First-principles data

PBEsol predicts that copper monoxide (CuO) (space group P4_2/mmc, no. 131) (+2.4% strain applied along the [001] axis) has a D(E) averaged from about 0.2 eV below to about 0.2 eV above EF of 0.561 states/eV per atom, a Fermi-surface average of vF of 2.990 10⁵ m/s, a free-carrier plasma energy averaged over all directions of 3.672 eV, a Drude plasma frequency for light polarized in the basal plane of 3.043 eV, a bare c-axis plasma frequency ωp,c of 4.684 eV and an orientation-averaged ρλ product of 11.83 10⁻¹⁶ Ω m². LDA predicts that Ti2HgI2Br2 (space group C2/m, no. 12) has a cell volume per atom of 27 A^3/atom. LDA gives 2H-niobium(IV) sulfide ([11-20] axis strained by +3%, remaining dimensions unchanged) a D(E) averaged from about 0.2 eV below to about 0.2 eV above EF of 0.965 states/eV per atom, an E_strain of 9.631 meV/atom and an axial stress under uniaxial loading (tensile positive) of 5.529 GPa. HSE12 predicts that ZnPb2Sn2Te5 (space group Imm2, no. 44) has a cell volume per atom of 32 A^3/atom. PET-OMat-S (machine-learned potential) gives CsAcSeS (space group P2/m, no. 10) a Hill-averaged shear modulus GH of 16.77 GPa, a polycrystalline Young's modulus (Hill) of 42.44 GPa, a highest Γ-point phonon frequency of the simulation cell of 210.0 cm⁻¹, an energy of mixing ΔE_mix (reference states: CsAcS2 and CsAcSe2, both in space group R-3m) of 7.759 meV/atom, a ν_VRH of 0.265 and an isotropic aggregate VP of 3.174 km s⁻¹. PBEsol gives GeSi5N8 (space group F-43m) (at 6 GPa) a min. optical phonon freq. at Γ (imag. as negative) of 286.7 cm⁻¹, a lattice thermal conductivity (κxx + κyy + κzz)/3 at 300 K of 95.00 W/m-K and a directionally averaged lattice thermal conductivity at 300 K without isotope scattering of 102.2 W/m-K. PET-OMat-S+D3(BJ) (machine-learned potential) predicts that ordered AlSe0.5S0.5 (space group Cm, no. 8) has a min. optical phonon freq. at Γ (imag. as negative) of 134.7 cm⁻¹. PBEsol predicts that LaOsSi3 (space group I4mm) has a cell volume per atom of 18 A^3/atom. HSE06 gives In2Te (space group R-3m, no. 166) a D(E) averaged from about 0.2 eV below to about 0.2 eV above EF of 0.294 states/eV per atom. PET-MAD-S 1.6 (machine-learned potential) gives Ba3HfTi2P6 (space group C2/m, no. 12) a bulk modulus B of 74 GPa. r2SCAN+rVV10 gives MoZnInF6 (space group P312, no. 149) (remark: doubtful) a conduction-band effective mass of 0.92 mₑ. PET-OMAD-S (machine-learned potential) gives RbScTe2 (space group P-3m1, no. 164) a ΔHf of -1.2 eV per atom. r²SCAN predicts that YCu3Si2 (space group Cmmm, no. 65) has a ρ_calc of 6.381 g/cc, a ⟨dNN⟩ of 2.524 Å, a lattice parameter along the a axis of 5.094 Å, a lattice constant b of 8.681 Å, a unit-cell parameter c of 3.951 Å and a mean distance between the silicon site and the 8 closest atoms of 2.492 Å. PBEsol gives MgLa2TiO6 (space group R-3) a min. optical phonon freq. at Γ (imag. as negative) of -50.90 cm⁻¹, a ⟨ε∞⟩ of 5.300, an orientationally averaged refractive index in the long-wavelength limit of 2.302 and a refractive index difference ne − no of -0.068. PBEsol gives aluminum orthoniobate (AlNbO4) (space group F-43m, no. 216) (under 2 GPa) (remark: without LO-TO splitting) a highest phonon wavenumber at q = 0 (without LO–TO splitting) of 1060 cm⁻¹. PBEsol gives PtRh5 (space group P-62m, no. 189) a ΔHf of 0.0 eV per atom. r2SCAN+D3(BJ) gives Hf2SnSe6 (space group P-3m1, no. 164) (remark: without LO-TO splitting) a highest phonon wavenumber at q = 0 (without LO–TO splitting) of 266 cm⁻¹. PBEsol predicts that TaTiWSi6 (space group Fmm2, no. 42) (remark: without LO-TO splitting) has a highest phonon wavenumber at q = 0 (without LO–TO splitting) of 376 cm⁻¹. r²SCAN gives wurtzite zinc monosulfide (space group P6_3mc, no. 186) (+0.75% strain applied along the [1-100] axis) an E_strain of 0.273 meV/atom and an axial stress under uniaxial loading (tensile positive) of 0.715 GPa. HSE06 gives Mo2GaC MAX phase (space group P6_3/mmc, no. 194) (+1% (0001) biaxial strain) a cell volume per atom of 13 A^3/atom. rVV10 gives InGaSTe (space group P-3m1) a min. optical phonon freq. at Γ (imag. as negative) of 19.68 cm⁻¹. r²SCAN gives Zr5Al (space group Cmmm, no. 65) (using the Zr5In cell parameters) a theoretical bandgap of 0.0 eV. r²SCAN predicts that ordered Si0.25Ge0.75O2 (space group P-4, no. 81) (+1.2% (001) biaxial strain) has a min. optical phonon freq. at Γ (imag. as negative) of 40.27 cm⁻¹. In the lab, SrZnO2 (Pnma) at ambient pressure shows a volume of 13.90 Å³/atom (diffraction). HSE06 predicts that SrZnO2 (space group Pnma) (at 4 GPa) has a cell volume per atom of 13 A^3/atom.